[r2SCAN+rVV10] C6H7ClIN (Pca21): cell volume per atom = 13.3 Å^3/atom; vs lab value: volume 13.69 Å³/atom (123 K, diffraction)
[DFT (r2SCAN)] Al4Y3Ge2 (C2/m): ħω_p = 3.59 eV, r.m.s. Fermi speed = 6.07 ×10⁵ m/s, bulk resistivity × electron mean free path = 24.6 ×10⁻¹⁶ Ω m², smallest principal plasma frequency = 3.08 eV, largest principal plasma frequency = 3.98 eV, ρ × λ (best axis) = 21.4 ×10⁻¹⁶ Ω m²
[r2SCAN+rVV10 shifted to the HSE06 gap] C14H9CuN6S (Ama2): computed absorption onset relative to the band gap = 0.19 eV, photon energy hν at the 10 per micron onset of direct absorption = 1.70 eV, absorption coefficient at 589 nm from direct transitions = 18 per μm, η_max of an ideal 0.5 μm thick solar cell (direct transitions only) = 28.3 %
[r2SCAN+rVV10] K3Ce2TiSe6 (C2/m): effective mass of electrons at an angle of 5° to [10−1] = 1.8 m_e, effective mass of electrons in the [101] direction = 2.5 m_e, electron effective mass along b = 3.8 m_e
[r2SCAN+rVV10] Rb3Th2PuSe6 (C2/m): total DOS at the Fermi energy calculated with SOC = 0.40 per eV per atom
[DFT (r2SCAN)] W5V4Nb2 (P-1): n(Nb 4d) per atom summed over filled states = 4.4, occupied Nb 4d band centre relative to EF = -2.00 eV, n(V 3d) per atom summed over filled states = 3.9, occupied V 3d band centre relative to EF = -1.43 eV, n(W 5d) per atom summed over filled states = 5.0, occupied W 5d band centre relative to EF = -2.45 eV
[r2SCAN+rVV10] C18H18Cu3N18Na2O6 (P-1): B/G = 2.28, longitudinal sound velocity = 3.41 km/s, transverse elastic wave velocity vt = 1.79 km/s, mean sound velocity vm = 2.01 km/s, Debye temperature = 271 K, minimum lattice thermal conductivity κ_min = 0.80 W/m-K
[r2SCAN+U] MnLiF5 (Pmmn): lithium electric field gradient (Vzz) = 0.08 ×10²¹ V/m², Li-site field-gradient asymmetry parameter = 0.98, magnitude of CQ(Li) = 0.077 MHz, Li NQR frequency ν_NQR (highest line) = 0.044 MHz, manganese electric field gradient (Vzz) = 10.9 ×10²¹ V/m², Mn-site field-gradient asymmetry parameter = 0.04
[DFT (r2SCAN)] Cu5Au6Zn (P2/m): ħω_p = 8.34 eV, r.m.s. Fermi speed = 11.7 ×10⁵ m/s, bulk resistivity × electron mean free path = 8.52 ×10⁻¹⁶ Ω m², smallest principal plasma frequency = 8.03 eV, largest principal plasma frequency = 8.58 eV, ρ × λ (best axis) = 8.00 ×10⁻¹⁶ Ω m²
[DFT (r2SCAN)] Ga4Au2Zr3 (C2/m): unscreened Drude plasma energy = 3.35 eV, lowest principal unscreened plasma frequency = 2.92 eV, energy of the lowest plasmon mode = 14.80 eV, solar absorptance αs (opaque) = 47 %, T_lum (film thickness 10 nm) = 25 %, bandwidth of hyperbolic dispersion = 0.00 eV
[r2SCAN+U] KVCO7P (P2_1): magnetic moment per atom = 0.09 μB/atom
[DFT (r2SCAN)] SrLiBO3 (P2_1/c): lithium electric field gradient (Vzz) = 0.08 ×10²¹ V/m², Li-site field-gradient asymmetry parameter = 0.17, magnitude of CQ(Li) = 0.078 MHz, Li NQR frequency ν_NQR (highest line) = 0.039 MHz, strontium electric field gradient (Vzz) = 5.63 ×10²¹ V/m², Sr-site field-gradient asymmetry parameter = 0.08
[r2SCAN+rVV10] C6H6AgN3O4 (P2_1/c): average Bader volume per Ag atom = 22.2 Å^3, average Bader volume per C atom = 7.1 Å^3, average Bader volume per O atom = 16.0 Å^3, average Bader volume per N atom = 12.8 Å^3, average Bader volume per H atom = 4.6 Å^3
[r2SCAN+rVV10] Rb2TbErTe4 (P2/m): n(Rb 4p) per atom summed over filled states = 6.0, rubidium 4p band centre (filled states only, valence band top at zero) = -11.24 eV, n(Tb 5d) per atom summed over filled states = 1.8, n(Er 5d) per atom summed over filled states = 1.8, n(Te 5s) per atom summed over filled states = 1.7, tellurium 5s band centre (filled states only, valence band top at zero) = -10.11 eV
[DFT (r2SCAN)] GaCuCa (Imm2): colour parameter L* = 82, CIE 1976 a* coordinate = -2, CIELAB b* = 3, chroma in the CIE L*a*b* colour space = 4
[DFT (r2SCAN)] Rh5W3 (Amm2): total DOS at the Fermi energy calculated with SOC = 0.78 per eV per atom, SOC-corrected cohesive energy = 6.32 eV/atom